First-principles data

1. YLuSi₂O₇ in C2: DFT (PBE) (remark: doubtful) hole effective mass (harmonic mean over directions) 2.551 m_0
2. HfZr2NbN4 in R3m, -1.5% uniaxial strain along [0001]: DFT (PBEsol) average transverse strain 0.484 %
3. Fe2AlB2 in Cmmm: AM05 total magnetic moment per atom 0.47 μB per atom; vs lab value: net moment = 0.48 μB/atom (at 2 K, by magnetometry, on a single crystal)
4. RuGe₂ in Cmce: MACE-MPA-0 (machine-learned potential) volume per atom 16.7 Å3/atom
5. LiAuCl₂ in P4/mmm: PET-OMat-S (machine-learned potential) lowest zone-center optical phonon frequency (negative if imaginary) -131.5 1/cm
6. MgGeO₃ in C2/m, -3% (001) biaxial strain: DFT (PBE) (remark: doubtful) hole effective mass (harmonic mean over directions) 4.038 m_0
7. Fe₂Co₂Ni in R3m, under uniaxial strain of +1.5% in the [112̄0] direction, other dimensions fixed: DFT (PBEsol) average nearest-neighbor distance ⟨dNN⟩ 2.452 angstrom, shortest Ni–X distance (X in the first shell) 2.473 angstrom, distance from nickel to the furthest atom in its first coordination sphere 2.502 angstrom
8. VO₂ in Pnma: r2SCAN meta-GGA (remark: doubtful: it includes the strain energy of another functional's geometry) ΔHf -2.63 eV/atom; vs lab value: V2O4 (alpha, P21/c): formation enthalpy = -1427.2 kJ/mol, or -2.4653 eV/atom (298 K)
9. 2H-SiC, ε_[112̄0] = -0.75%, uniaxial: rev-vdW-DF2 volume per atom 10.4 Å3/atom; vs lab value: unstrained SiC (P63mc): volume = 10.34 Å³/atom (diffraction)
10. Ge-III: DFT (PBE) elastic Debye temperature θD 322.5 K; vs lab value: Ge (cubic, Fd-3m): Debye temperature = 366 K (300 K)
11. WTiCN in R3m: PET-OMat-S (machine-learned potential) second-order elastic constant C44 144.1 GPa, isotropic Poisson ratio (VRH) 0.293, aggregate compressional wave velocity VP 6.777 km/s, vt (polycrystal) 3.668 km/s, elastic Debye temperature θD 562.0 K
12. In₄PAsSb₂ in R3m: r2SCAN+rVV10 (remark: doubtful) density of states N(E) averaged over approximately EF ± 0.2 eV 0.024 states/eV per atom
13. CuZnV₂O₇ in C2: r2SCAN meta-GGA total magnetic moment per atom 0.09 μB per atom
14. rutile HfO₂ in P4₂/mnm: r2SCAN meta-GGA density 9.397 g cm⁻³, average nearest-neighbor distance ⟨dNN⟩ 2.079 angstrom, unit cell dimension a 4.817 angstrom, lattice parameter c 3.206 angstrom, closest interatomic contact involving hafnium 2.079 angstrom; vs lab value: HfO2 (phase not stated): density = 10.2 g/cm³
15. WTiO₄ in Cmmm, -0.75% (001) biaxial strain: DFT (PBEsol) unit cell dimension a 6.578 angstrom, cell parameter along the b axis 6.806 angstrom, lattice parameter c 2.857 angstrom, density 7.678 g cm⁻³, average nearest-neighbor distance ⟨dNN⟩ 1.962 angstrom, shortest Ti–X distance (X in the first shell) 1.958 angstrom
16. YMnAs2 in P4/nmm: SevenNet-0 (machine-learned potential) (remark: without LO-TO splitting) highest Γ-point phonon frequency 228 1/cm